r2SCAN+D3(BJ) gives rhombohedral Pt1 S3 Se3 Zr2 in #146 an E$_{f}$ of -1.22 eV atom⁻¹. HSE gives rhombohedral B1 Ga2 N4 Sc1 in #160 (constrained to the ScAl$_{2}$BN$_{4}$ lattice) a computed electronic band gap of 3.72 eV. GGA-PBEsol gives monoclinic Au2 Bi2 In1 in #11 ((100) in-plane biaxial strain of +0.8%) a first-shell Au bond distance (max.) of 3.308 Å and a relative change in the (100) interplanar spacing of -0.964 %. GGA-PBEsol gives hexagonal Hf1 Po1 in #194 an E$_{f}$ of -0.20 eV atom⁻¹. HSE predicts that tetragonal Co1 Fe1 In1 in #107 has a total magnetic moment per atom of 1.62 Bohr magnetons per atom. mBEEF predicts that trigonal Ge2 Sb1 Sc1 Te5 in #156 has a computed electronic band gap of 0.45 eV. MACE-MPA-0 (machine-learned potential) gives orthorhombic Mo1 Ni3 in #59 a mean atomic volume of 12.0 Å^3/atom. In the lab, it shows a volume of 11.90 Å³/atom (diffraction). vdW-DF-cx gives hexagonal N1 Ti2 Zn1 in #194 ((0001) in-plane biaxial strain of +1%) a mean density of states in a window of roughly ±0.2 eV centred on E$_{F}$ of 0.510 states/eV per atom.